a learned potential, on a structure that the potential relaxed and DFT didn't predicts that NaO in P4/mbm has an equilibrium volume V_0 from ML force field relaxation only (no DFT relaxation) of 13.21 A^3/atom, a formation energy from a machine-learning potential on its own relaxed structure without DFT relaxation of -1.222 eV atom⁻¹ and a ΔE_MLIP vs. competing phases (MLIP-relaxed, not DFT-relaxed) of 64 meV per atom. Experiment gives Na2O2 (P-62m) a formation enthalpy of -510.9 kJ/mol, or -1.324 eV/atom (298 K). Experiment gives NaO (P-62m) a volume of 12.48 Å³/atom (diffraction).

HSE gives K2CdZnP2 in Ibam a calculated band gap E_g of 1.39 eV.

HSE predicts that ZrO2 in P-43m has a calculated direct gap E_g^dir of 5.86 eV, a mass per unit volume of 6.19 g/cm^3 and a ΔE vs. competing phases of 42 meV per atom. As measured, ZrO2 (monoclinic, P21/c) has a smallest direct gap of 5.3 eV (electron energy loss spectroscopy). As measured, ZrO2 (phase not stated) has a density of 5.76 g/cm³.

r2SCAN+rVV10 predicts that Cs2HgZnF6 in P-6m2 has a magnetic moment of 0.00 Bohr magnetons per atom.

r²SCAN predicts that BaCo2Ga9 in P6/mmm has an average volume per atom of 17.5 A^3/atom.

the learned potential PET-OMATPES, at its own relaxed structure and not DFT's predicts that KBa2CrTe5 in Amm2 has a volume after relaxation with a machine learning potential of 34.75 A^3/atom, a formation energy from a machine learning potential at its own optimized geometries of -1.346 eV atom⁻¹ and an energy relative to competing phases from a machine-learning potential at its own optimized geometries of 47 meV per atom.

AFQMC on cohesion (against r2SCAN) gives α-LiAlO2 a change in cohesive energy on going from DFT to auxiliary-field QMC of 0.02 eV atom⁻¹.

r2SCAN with spin-orbit coupling, self-consistent predicts that CaMgMnBi2 in P-3m1 has a magnetic anisotropy constant K (r²SCAN, self-consistent) of -1.42 MJ/m³ and a MAE per magnetic atom (r2SCAN, self-consistent) of -1.298 meV.